DFT results

1. phenakite-type Li2MoO4: r²SCAN+D3 high-frequency dielectric constant ε_∞ 2.81
2. monoclinic Ga2O3: HSEsol high-frequency dielectric constant ε_∞ 3.59 [lab value: electronic permittivity = 3.57 (β)]
3. Be1 Te1 (space group F-43m): PBE+D3 high-frequency dielectric constant ε_∞ 7.50 [lab value: electronic permittivity = 6.9]
4. Na2SO4-V: HSE high-frequency dielectric constant ε_∞ 2.12
5. B1 SrSe: r²SCAN0 high-frequency dielectric constant ε_∞ 4.38 [lab value: electronic permittivity = 4.24]
6. rock-salt BaO: BLYP high-frequency dielectric constant ε_∞ 4.00 [lab value: electronic permittivity = 3.83]
7. N6 Sr1 (space group Fddd): revPBE high-frequency dielectric constant ε_∞ 2.76
8. α-SnS (space group Pnma): revPBE+D3 high-frequency dielectric constant ε_∞ 18.2 [lab value: electronic permittivity = 19 (single crystal, along b, 300 K, oscillator fit to polarised far-infrared reflectivity)]